hexagonal ordered Ta0.5Nb0.5C [P-6m2] was studied in r2SCAN meta-GGA, where its min. optical phonon freq. at Γ (imag. as negative) equals 204.2 1/cm.
gamma′-Ni3Ga was studied in MACE-MPA-0 (machine-learned potential), where its compression modulus equals 167 GPa.
Within r2SCAN meta-GGA, Pb3Cd3S2Se4 [P4mm] (+1.6% biaxial strain in the (110) plane) (remark: doubtful: the result may have an error that comes from the set-up or the analysis) is found to have a longest center-to-vertex distance in the Pb coordination polyhedron of 3.419 Å.
Within DFT (PBE), trigonal In6NP3Sb2 [P3m1] (ε_[1-100] = -0.8%, uniaxial) is found to have a volume of 27.6 A^3/atom.
When AgP2VSe6 (C2) is measured, the saturation moment per atom is 0.15 μB (isothermal magnetization). Within HSEsol, monoclinic AgP2VSe6 [C2] is found to have a magnetization M of 0.20 μB per atom.
Experimentally, HfSiO4 (tetragonal, I41/amd) has a density of 7 g/cm³ (298 K). tetragonal HfSiO4 (hafnium(IV) silicate) [I41md] was studied in DFT (PBE), where its density equals 7.191 g/cc, its average nearest-neighbor distance ⟨dNN⟩ equals 1.819 Å, its length of lattice vector a equals 6.453 Å, its unit cell dimension c equals 6.002 Å and its average of the 6 shortest interatomic distances from the Hf site equals 2.067 Å.
monoclinic HfO2 [P21/c] (-0.75% biaxial strain in the (001) plane) was studied in vdW-DF-cx (remark: doubtful), where its harmonic mean of the directional hole effective masses equals 2.646 m_0.
InAlN2 [P3m1] was studied in PET-MAD-S 1.6 (machine-learned potential), where its min. optical phonon freq. at Γ (imag. as negative) equals 70.71 1/cm.